Simulation summary

compound, symmetry, case, experimental value, method, result
ZnSc2SnN4, I-4, -, -, MACE-MPA-0+D3(BJ) (machine-learned potential), Voigt–Reuss–Hill shear modulus 37.67 GPa; VRH-averaged elastic modulus E 102.9 GPa; single-crystal elastic constant C11 149.6 GPa; single-crystal elastic constant C12 107.8 GPa; single-crystal elastic constant C13 115.7 GPa; single-crystal elastic constant C33 188.0 GPa
α-tin monosulfide, -, under 4.5 GPa, "SnS (Pnma) at ambient pressure: shear modulus = 23.11 GPa (polycrystal, 97% dense, ultrasonic speeds), Young's modulus = 39.6 GPa (ultrasonic pulse echo), Poisson's ratio = 0.251 (polycrystal, 97% dense, ultrasonic longitudinal and transverse speeds), longitudinal speed of sound = 3715 m/s (ultrasonic pulse echo), transverse speed of sound = 1701 m/s (ultrasonic pulse echo)", DFT-r2SCAN, Voigt–Reuss–Hill shear modulus 30.13 GPa; VRH-averaged elastic modulus E 76.35 GPa; Poisson's ratio (Hill) 0.267; vL (polycrystal) 4.143 km/s; transverse sound velocity vt of the polycrystalline aggregate 2.335 km/s
TaNb3As4, C2, -, -, PET-OMAD-S (machine-learned potential), Voigt–Reuss–Hill shear modulus 78.93 GPa; VRH-averaged elastic modulus E 203.5 GPa; maximum zone-centre vibrational frequency of the computational cell 283.7 cm^-1; ΔE_mix vs. I41md NbAs and I41md TaAs -1.960 meV atom⁻¹; Poisson's ratio (Hill) 0.289; vL (polycrystal) 5.383 km/s
cubic Rb6OTe2, "Fm-3m, no. 225", -, -, MACE-MPA-0 (machine-learned potential), Voigt–Reuss–Hill shear modulus 7.87 GPa; VRH-averaged elastic modulus E 19.18 GPa; single-crystal elastic constant C11 23.82 GPa; single-crystal elastic constant C12 5.10 GPa; single-crystal elastic constant C44 7.01 GPa; Poisson's ratio (Hill) 0.218
trigonal Zr3HfSSe7, "P3m1, no. 156", -, -, rVV10, Voigt–Reuss–Hill shear modulus 22.83 GPa; VRH-averaged elastic modulus E 56.57 GPa; single-crystal elastic constant C11 110.7 GPa; single-crystal elastic constant C12 24.40 GPa; single-crystal elastic constant C13 11.70 GPa
cubic Ta3Ni intermetallic, "Pm-3n, no. 223", -, -, SevenNet-l3i5 (machine-learned potential), Voigt–Reuss–Hill shear modulus 61.18 GPa; VRH-averaged elastic modulus E 166.5 GPa; single-crystal elastic constant C11 329.9 GPa; single-crystal elastic constant C12 133.3 GPa; single-crystal elastic constant C44 44.10 GPa; Poisson's ratio (Hill) 0.360
orthorhombic copper aluminum gallium oxide CuAl3Ga2O8, "Imm2, no. 44", -, -, DFT-HSE06, Voigt–Reuss–Hill shear modulus 88.73 GPa; VRH-averaged elastic modulus E 232.2 GPa; maximum zone-centre vibrational frequency of the computational cell 784.6 cm^-1; Poisson's ratio (Hill) 0.309; vL (polycrystal) 7.957 km/s; transverse sound velocity vt of the polycrystalline aggregate 4.186 km/s
tetragonal scandium indium nitride ScIn5N6, "P-4m2, no. 115", -, -, PET-OMat-S (machine-learned potential), Voigt–Reuss–Hill shear modulus 52.21 GPa; VRH-averaged elastic modulus E 137.1 GPa; single-crystal elastic constant C11 211.2 GPa; single-crystal elastic constant C12 55.93 GPa; single-crystal elastic constant C13 101.0 GPa; single-crystal elastic constant C33 162.8 GPa
tetragonal strontium rhodium germanide SrRhGe3, "I4mm, no. 107", -, -, SevenNet-0 (machine-learned potential), Voigt–Reuss–Hill shear modulus 13.47 GPa; VRH-averaged elastic modulus E 38.17 GPa; single-crystal elastic constant C11 90.79 GPa; single-crystal elastic constant C12 58.98 GPa; single-crystal elastic constant C13 75.27 GPa; single-crystal elastic constant C33 111.6 GPa
Mg2Sc3AlO8, R-3m, -, -, MACE-MPA-0 (machine-learned potential), Voigt–Reuss–Hill shear modulus 78.43 GPa; VRH-averaged elastic modulus E 201.6 GPa; single-crystal elastic constant C11 275.1 GPa; single-crystal elastic constant C12 109.7 GPa; single-crystal elastic constant C13 89.35 GPa; single-crystal elastic constant C33 280.1 GPa
trigonal Al2AuCu9 intermetallic, "P-3m1, no. 164", -, -, MACE-MPA-0 (machine-learned potential), Voigt–Reuss–Hill shear modulus 42.34 GPa; VRH-averaged elastic modulus E 114.6 GPa; maximum zone-centre vibrational frequency of the computational cell 278.5 cm^-1; ΔE_mix vs. Pm-3m AuCu3 and Pm-3m AlCu3 14.01 meV atom⁻¹; Poisson's ratio (Hill) 0.353; vL (polycrystal) 4.602 km/s
GeAl2O4, Ama2, -, -, MACE-MPA-0 (machine-learned potential), Voigt–Reuss–Hill shear modulus 32.37 GPa; VRH-averaged elastic modulus E 83.02 GPa; maximum zone-centre vibrational frequency of the computational cell 969.9 cm^-1; Poisson's ratio (Hill) 0.282; vL (polycrystal) 5.859 km/s; transverse sound velocity vt of the polycrystalline aggregate 3.228 km/s
Sc3IrIn2Al3, P-62m, -, -, PET-OMAD-S (machine-learned potential), Voigt–Reuss–Hill shear modulus 49.00 GPa; VRH-averaged elastic modulus E 123.2 GPa; single-crystal elastic constant C11 135.5 GPa; single-crystal elastic constant C12 35.22 GPa; single-crystal elastic constant C13 74.34 GPa; single-crystal elastic constant C33 133.1 GPa
orthorhombic La2AgCu intermetallic, "Amm2, no. 38", -, -, PET-OMat-S (machine-learned potential), Voigt–Reuss–Hill shear modulus 9.45 GPa; VRH-averaged elastic modulus E 26.55 GPa; Poisson's ratio (Hill) 0.405; vL (polycrystal) 2.921 km/s; transverse sound velocity vt of the polycrystalline aggregate 1.168 km/s; Debye temperature from elastic wave velocities 131.4 K
Ag2CuSnS4, I-4, -, -, SevenNet-l3i5 (machine-learned potential), Voigt–Reuss–Hill shear modulus 11.65 GPa; VRH-averaged elastic modulus E 32.71 GPa; single-crystal elastic constant C11 64.79 GPa; single-crystal elastic constant C12 54.94 GPa; single-crystal elastic constant C13 51.07 GPa; single-crystal elastic constant C33 63.62 GPa
NiFe5, P2/m, -, -, EAM (force field), Voigt–Reuss–Hill shear modulus 32.56 GPa; VRH-averaged elastic modulus E 89.76 GPa; Poisson's ratio (Hill) 0.378; vL (polycrystal) 4.550 km/s; transverse sound velocity vt of the polycrystalline aggregate 2.014 km/s; Debye temperature from elastic wave velocities 298.5 K
tetragonal RaLi2SiS4, "I-42m, no. 121", -, -, PET-MAD-S 1.6 (machine-learned potential), Voigt–Reuss–Hill shear modulus 15.71 GPa; VRH-averaged elastic modulus E 42.18 GPa; single-crystal elastic constant C11 66.69 GPa; single-crystal elastic constant C12 35.80 GPa; single-crystal elastic constant C13 33.20 GPa; single-crystal elastic constant C33 63.04 GPa
trigonal rubidium sodium rhodium bromide Rb2NaRhBr6, "P-3m1, no. 164", -, -, PET-MAD-S 1.6 (machine-learned potential), Voigt–Reuss–Hill shear modulus 6.55 GPa; VRH-averaged elastic modulus E 16.41 GPa; single-crystal elastic constant C11 25.32 GPa; single-crystal elastic constant C12 7.48 GPa; single-crystal elastic constant C13 2.88 GPa; single-crystal elastic constant C33 22.84 GPa
tetragonal NiPtAu8 intermetallic, "P4/m, no. 83", -, -, MACE-MPA-0 (machine-learned potential), Voigt–Reuss–Hill shear modulus 28.27 GPa; VRH-averaged elastic modulus E 79.78 GPa; maximum zone-centre vibrational frequency of the computational cell 143.8 cm^-1; ΔE_mix vs. I4/m PtAu4 and I4/m NiAu4 0.317 meV atom⁻¹; Poisson's ratio (Hill) 0.411; vL (polycrystal) 3.241 km/s
orthorhombic AlSc2In intermetallic, "Pmmm, no. 47", -, -, MACE-MPA-0 (machine-learned potential), Voigt–Reuss–Hill shear modulus 37.62 GPa; VRH-averaged elastic modulus E 95.11 GPa; Poisson's ratio (Hill) 0.264; vL (polycrystal) 5.078 km/s; transverse sound velocity vt of the polycrystalline aggregate 2.875 km/s; Debye temperature from elastic wave velocities 344.3 K
Ba2AgAu, P3m1, -, -, DFT-PBEsol, Voigt–Reuss–Hill shear modulus 5.19 GPa; VRH-averaged elastic modulus E 13.99 GPa; single-crystal elastic constant C11 23.91 GPa; single-crystal elastic constant C12 11.66 GPa; single-crystal elastic constant C13 10.38 GPa; single-crystal elastic constant C33 24.10 GPa
rhombohedral potassium thallium lead bromide KTlPb2Br6, "R3, no. 146", -, -, PET-MAD-S 1.6 (machine-learned potential), Voigt–Reuss–Hill shear modulus 3.60 GPa; VRH-averaged elastic modulus E 10.10 GPa; single-crystal elastic constant C11 28.44 GPa; single-crystal elastic constant C12 19.08 GPa; single-crystal elastic constant C13 18.25 GPa; single-crystal elastic constant C33 15.76 GPa
orthorhombic BAl3P2As2, "Pmm2, no. 25", -, -, PET-OMat-S (machine-learned potential), Voigt–Reuss–Hill shear modulus 50.02 GPa; VRH-averaged elastic modulus E 125.5 GPa; Poisson's ratio (Hill) 0.255; Vickers hardness (empirical model) 7.553 GPa; vL (polycrystal) 6.884 km/s; transverse sound velocity vt of the polycrystalline aggregate 3.950 km/s
HgPb2Br4, C2/m, -, -, PET-OMAD-S (machine-learned potential), Voigt–Reuss–Hill shear modulus 4.17 GPa; VRH-averaged elastic modulus E 10.68 GPa; Poisson's ratio (Hill) 0.281; vL (polycrystal) 1.521 km/s; transverse sound velocity vt of the polycrystalline aggregate 0.840 km/s; Debye temperature from elastic wave velocities 83.24 K
tetragonal Mg4PdCu intermetallic, "I422, no. 97", -, -, PET-OMat-S (machine-learned potential), Voigt–Reuss–Hill shear modulus 22.81 GPa; VRH-averaged elastic modulus E 60.46 GPa; single-crystal elastic constant C11 78.93 GPa; single-crystal elastic constant C12 62.98 GPa; single-crystal elastic constant C13 33.60 GPa; single-crystal elastic constant C33 100.8 GPa
hexagonal scandium palladium gallium silicide Sc3Pd2Ga3Si, "P-62m, no. 189", -, -, DFT-HSE06, Voigt–Reuss–Hill shear modulus 57.18 GPa; VRH-averaged elastic modulus E 146.0 GPa; single-crystal elastic constant C11 200.5 GPa; single-crystal elastic constant C12 70.45 GPa; single-crystal elastic constant C13 73.61 GPa; single-crystal elastic constant C33 151.3 GPa
orthorhombic SrPd2Al intermetallic, "Pmmn, no. 59", -, -, PET-OMat-S (machine-learned potential), Voigt–Reuss–Hill shear modulus 20.44 GPa; VRH-averaged elastic modulus E 54.13 GPa; Poisson's ratio (Hill) 0.324; vL (polycrystal) 3.619 km/s; transverse sound velocity vt of the polycrystalline aggregate 1.846 km/s; Debye temperature from elastic wave velocities 217.6 K
orthorhombic RuAl7 intermetallic, "Cmmm, no. 65", -, -, PET-OMAD-S (machine-learned potential), Voigt–Reuss–Hill shear modulus 42.29 GPa; VRH-averaged elastic modulus E 112.3 GPa; Poisson's ratio (Hill) 0.328; vL (polycrystal) 6.395 km/s; transverse sound velocity vt of the polycrystalline aggregate 3.235 km/s; Debye temperature from elastic wave velocities 438.9 K
rhombohedral BAlN2, "R3m, no. 160", -, -, DFT-PBEsol, Voigt–Reuss–Hill shear modulus 144.7 GPa; VRH-averaged elastic modulus E 365.3 GPa; single-crystal elastic constant C11 451.2 GPa; single-crystal elastic constant C12 174.9 GPa; single-crystal elastic constant C13 95.96 GPa
orthorhombic TaRu2 intermetallic, "Cmmm, no. 65", -, -, PET-OMat-S (machine-learned potential), Voigt–Reuss–Hill shear modulus 94.56 GPa; VRH-averaged elastic modulus E 252.1 GPa; Poisson's ratio (Hill) 0.333; vL (polycrystal) 5.213 km/s; transverse sound velocity vt of the polycrystalline aggregate 2.608 km/s; Debye temperature from elastic wave velocities 351.2 K
rhombohedral BaIrNiCu intermetallic, "R3m, no. 160", -, -, MACE-MPA-0 (machine-learned potential), Voigt–Reuss–Hill shear modulus 31.18 GPa; VRH-averaged elastic modulus E 82.52 GPa; single-crystal elastic constant C11 194.1 GPa; single-crystal elastic constant C12 83.29 GPa; single-crystal elastic constant C13 21.36 GPa; single-crystal elastic constant C33 111.5 GPa
MgHgSeTe, P3m1, -, -, PET-OMat-S (machine-learned potential), Voigt–Reuss–Hill shear modulus 13.24 GPa; VRH-averaged elastic modulus E 35.55 GPa; single-crystal elastic constant C11 56.50 GPa; single-crystal elastic constant C12 31.73 GPa; single-crystal elastic constant C13 24.31 GPa; single-crystal elastic constant C33 64.55 GPa